Computed values

[WC] potassium tetrafluoromanganate(II) (I4/mmm), neutral vacancy on the Mn sublattice, 28 atoms/cell (remark: doubtful: the moment doesn't fit the electron count, so bands are partly filled on this k-mesh): total spin moment m_s of the cell = 3.705 μ_B, maximum site-projected spin moment = 4.163 μ_B
[B3LYP] SnSiGeO₆ (P1): theoretical electronic band gap = 5.05 eV
[LDA] SnSiGe₂ (I-42d), (110) face, 6.3 Å film with H-terminated surfaces: theoretical electronic band gap = 1.45 eV
[PBE] CdPbTe₂ (R-3m), (11-20) face, d_slab = 6.6 Å: ionization potential = 4.47 eV
[rigid-ion Morse (force field)] theta-Al2O3 (C2/m), (001) surface, 5.4 Å film: surface energy = 1.91 J/m² [experiment: Al2O3 (phase not stated): mean surface energy 0.905 J/m² (polycrystal)]
[LDA] IrCo2NiSi4 (Pm), Cu substituting for Co (site 1 of 2), 1 in 8: density of states within about 0.4 eV of the Fermi energy = 0.328 states/eV per atom
[revTPSS] Si₇C (C2/m), neutral vacancy on the Si sublattice (site 5 of 7), 32 atoms/cell: density of states within about 0.4 eV of the Fermi energy = 0.161 states/eV per atom
[PBE] Sc₂BaB₂O₇ (R32): direction-averaged optical dielectric constant = 2.766, orientationally averaged refractive index in the long-wavelength limit = 1.663, extraordinary minus ordinary refractive index = -0.008
[PET-OMat-S (machine-learned potential)] Pt₈GeSi₃ (Pm): arithmetic mean of the Voigt and Reuss shear moduli = 38.74 GPa, isotropic Young's modulus in the Voigt–Reuss–Hill (VRH) scheme = 108.1 GPa, ω_max(Γ) of the simulation cell = 412.4 cm⁻¹, Poisson's ratio from the Hill-averaged bulk and shear moduli = 0.395, isotropic aggregate V_P = 3.789 km s⁻¹, polycrystalline transverse sound velocity = 1.578 km s⁻¹
[HSE06@PBE] SnS2 (I-42d), (110) surface, 9.7 Å film: theoretical electronic band gap = 2.67 eV [experiment: bulk SnS2 (CdI2 type, P-3m1): band gap 2.21 eV (single crystal, 300 K, indirect, allowed transitions, optical absorption)]
[r²SCAN] InSc₂Y₂N₅ (C2/m): theoretical smallest valence-to-conduction band gap at the same k-point = 1.623 eV
[r2SCAN+D3(BJ)-ATM] zircon-type hafnium silicate, (110) face, d_slab = 4.7 Å: theoretical smallest valence-to-conduction band gap at the same k-point = 4.566 eV
[PBEsol+SOC] PtIrGe₂ (Pmn2₁), (100) face, d_slab = 7.4 Å: density of states within about 0.2 eV of the Fermi energy = 0.555 states/eV per atom
[revPBE] w-BN (P63mc), (11-20) surface, 6.4 Å film (remark: doubtful: it includes the strain energy of another functional's geometry): surface energy = 2.00 J/m²
[HSE06] Sb₄S₃Te₃ (Cm), (010) face, d_slab = 8.2 Å: theoretical smallest valence-to-conduction band gap at the same k-point = 1.567 eV
[LDA] Pb₂TeS (P4/mmm) (remark: doubtful: it includes the strain energy of another functional's geometry): PbS–PbTe mixing energy (Fm-3m endmembers as reference) = 89.49 meV/atom
[r²SCAN] Na₃BSeS₂ (C2/c) (remark: doubtful): hole effective mass (harmonic mean over directions) = 1.738 m₀
[r²SCAN] Pt₂AlTh (Cmcm): mass density = 13.25 g/cm³, average nearest-neighbor distance ⟨d_NN⟩ = 2.696 angstrom, unit-cell edge length b = 11.31 angstrom, c-axis length = 4.304 angstrom, Pt–neighbour distance averaged over the 12 closest atoms = 3.068 angstrom, Al–neighbour distance averaged over the 12 closest atoms = 2.974 angstrom
[LDA] SiC (P-6m2), sheet, 1 layer: ionization potential = 5.28 eV [experiment: SiC (phase not stated): ionisation energy 6.46 eV (p-type; sum of electron affinity and band gap)]
[LDA] molybdenum, (110) face, d_slab = 6.6 Å: surface energy = 3.37 J/m² [experiment: Mo (Im-3m): mean surface energy 1.96 J/m² (solid-vapor, at the melting point)]
[r²SCAN] InSc₂N₃ (Immm), (010) face, d_slab = 6.9 Å: ionization potential = 4.12 eV
[optB88-vdW] BiSbSeTe₂ (P2/m), two-dimensional structure, 1L: cleavage energy = 0.36 J/m²
[PBE] Ba2FeTaO6 (P4/mmm), N substituting for O (next to 1 Ta), 16.7% N: unit-cell edge length a = 4.044 angstrom, c-axis length = 8.391 angstrom, average distance from the dopant site to its nearest neighbor = 1.758 angstrom, change in average atomic volume = -0.279 %
[GFN1-xTB (tight binding)] SnGe₇ (P-43m), neutral vacancy on the Ge sublattice (next to 4 Ge), 32 atoms/cell: density of states within about 0.4 eV of the Fermi energy = 0.305 states/eV per atom
[optB88-vdW] iridium ditelluride (C2/m): theoretical electronic band gap = 0.00 eV [experiment: band gap 0 eV (a metal, no gap)]
[optB88-vdW] CoAg (P-6m2), (11-20) surface, 7.9 Å film: electron work function = 4.21 eV
[PET-OMat-S+D3(BJ) (machine-learned potential)] Ga2SeS (P-6m2): volume per atom = 23.0 Å³ per atom
[HSE06] CaSrPCl (P4/mmm), (110) face, d_slab = 15.2 Å: electron affinity (EA) = 2.31 eV
[PBEsol] ZnCd₄MgS₆ (P3m1), neutral vacancy on the S sublattice (site 2 of 6), 36-atom cell, μ_i = μ_i(pure element): ΔE_f = 2.52 eV
[r²SCAN] Al₂InSc₃N₆ (C2), neutral vacancy on the Al sublattice (site 2 of 2), 36-atom cell, μ_i = μ_i(pure element): ΔE_f = 8.14 eV
[PBEsol] SnSiO₄ (P-42₁m), neutral vacancy on the O sublattice (4-fold site), 24 atoms/cell: average nearest-neighbor outward relaxation at the defect site = -0.149 angstrom, greatest distance moved by any host atom = 0.548 angstrom
[r²SCAN] Ta₂AsP (Imm2), neutral interstitial Li atom, 36 atoms/cell: density of states within about 0.4 eV of the Fermi energy = 0.195 states/eV per atom